Formula, Space group, System, Functional, Remark, Result, experimental value
YWC2, Pnma, "point defect S_C (next to 2 W), substituted fraction x = 1/16", r2SCAN, -, average DOS within approximately ±0.4 eV of the Fermi level 0.299 states/eV per atom, -
Fe3CoNi(110), P4mm, 3.5 Å thick, HISS, -, average DOS within approximately ±0.2 eV of the Fermi level 0.120 states/eV per atom; largest single-site spin moment (m_max) 3.358 μB, -
AuGaTe3(010), P-1, 12.8 Å thick, HSEsol, doubtful: it includes the strain energy of another functional's geometry, surface energy σ 0.21 J/m^2, -
Sr2Pd3P3, Immm, "point defect Y_Sr (next to 6 P and 8 Pd), substituted fraction x = 1/8", r2SCAN, -, average DOS within approximately ±0.4 eV of the Fermi level 0.298 states/eV per atom, -
CuAgAu2Ga4O8, C2/m, -, HSE06, -, V/N 11.8 Å^3/atom, -
AgZn2GaS4, -, "slab model of the (100) surface, thickness ≈ 11 Å, indexed as {110} in the underlying tetragonal cell, Se substituted for the outermost S", PBEsol, -, average nearest-neighbour interatomic distance 2.290 Å; height difference Δz between the highest and lowest atoms 11.49 Å; separation between a replacement atom and the closest atom in the rest of the thin film 2.277 Å, -
Ti2Ru3Ga, P4/mmm, -, r2SCAN, doubtful, average DOS within approximately ±0.4 eV of the Fermi level 0.395 states/eV per atom, -
PdPt3Ge2, Pmc21, "neutral point defect Pd_Ge (next to 4 Pd and 5 Pt), 24-site supercell, all Δμ = 0 relative to the elemental phases", PBEsol, -, formation energy E_f 2.16 eV, -
Li2Ba2ZrS5(010), C2/m, 6.0 Å thick, optB88-vdW, doubtful: it includes the strain energy of another functional's geometry, surface energy σ 0.90 J/m^2, -
Ni3Cu, P4/mmm, -, HSE06, -, net spin moment 0.51 μB per atom, -
chalcopyrite AgAlSe2, -, "point defect Pb_Al, substituted fraction x = 1/10", HSE06, doubtful: it includes the strain energy of another functional's geometry, substitution energy E_sub 2.50 eV, -
Y2FePt3Si4, C222, "point defect La_Y, substituted fraction x = 1/6", r2SCAN+SOC, doubtful: it includes the strain energy of another functional's geometry, substitution energy E_sub 0.22 eV, -
SnSb2Te4, R-3m, "point defect Li_Sn, substituted fraction x = 1/4", r2SCAN+rVV10, -, substitution energy E_sub -1.16 eV, -
Mg4La5Ag, P4/mmm, "point defect Cu_Ag, substituted fraction x = 1/4", r2SCAN, -, average DOS within approximately ±0.4 eV of the Fermi level 0.994 states/eV per atom, -
RuNi3Si8, Fmmm, -, optB88-vdW, -, average DOS within approximately ±0.4 eV of the Fermi level 0.228 states/eV per atom, -
Cu5Al2Si(100), I4/mmm, 9.4 Å thick, LDA, -, vacuum work function 4.76 eV, -
Y4InSnC2, P-6m2, -, PET-OMAD-S (machine-learned potential), -, Voigt–Reuss–Hill shear modulus 37.75 GPa; Young's modulus (Voigt–Reuss–Hill average) 96.10 GPa; C11 124.8 GPa; C12 57.92 GPa; C13 33.15 GPa; C33 137.0 GPa, -
LaAu7Zn5, C2, "point defect Pt_Au (next to 9 Au, 1 La and 4 Zn), substituted fraction x = 1/14", PBEsol, -, substitution energy E_sub -0.22 eV, -
TiSn4S9Se, P1, -, optB86b-vdW, -, calculated gap between the highest occupied and lowest unoccupied levels 0.093 eV, -
Cu3Sn(100), I4/mmm, 7.7 Å thick, PET-MAD-S 1.6 (machine-learned potential), -, surface energy σ 1.15 J/m^2, -
CsKNaP, P-3m1, "(10-10) surface, 4.5 Å film", HSE12s, -, calculated minimum vertical band gap 0.363 eV, -
TaCu2Zn3(110), P4/mmm, 6.0 Å thick, LDA, doubtful: it includes the strain energy of another functional's geometry, surface energy σ 2.40 J/m^2, -
HfAuAg, P4/nmm, "point defect Ga_Au, substituted fraction x = 1/8", LDA, doubtful: it includes the strain energy of another functional's geometry, substitution energy E_sub 0.63 eV, -
VMo4(001), C2/m, 5.3 Å thick, PET-MAD-S 1.6 (machine-learned potential), -, surface energy σ 3.31 J/m^2, -
BaAu2Bi4, P42/mnm, -, PBEsol, -, heat of formation -0.35 eV/atom, -
W2MoAl3N6, P3m1, "In substituting for Mo, 1 in 4", PBEsol, -, substitution energy E_sub 2.84 eV, -
CdNiF4, -, "slab model of the (010) surface, thickness ≈ 10 Å, indexed as {110} in the underlying tetragonal cell, H substituted for the outermost F", PBEsol, -, vacuum work function 4.70 eV, -
Y3Pd2Ga3Ge, P-62m, -, HSE06, -, average DOS within approximately ±0.2 eV of the Fermi level 0.226 states/eV per atom, -
InNbO3, R-3, "free-standing 2D crystal, layer count 2", rVV10, -, energy of cleavage 0.36 J/m^2, -
La2InGe, Amm2, "neutral point defect In_La (next to 3 Ge and 4 In), 28-site supercell, all Δμ = 0 relative to the elemental phases", N12, doubtful: it includes the strain energy of another functional's geometry, formation energy E_f 1.41 eV, -
ZnTe(110), -, 12.8 Å thick, HSE06@PBE, -, E_vac − E_VBM 5.64 eV, ionisation energy 5.75 eV ((110) face)
WMo2Se4Te2, -, "point defect Bi_Se (site 2 of 4) in a sheet, substituted fraction x = 1/12", MS0, doubtful, E_vac − E_VBM 5.39 eV, -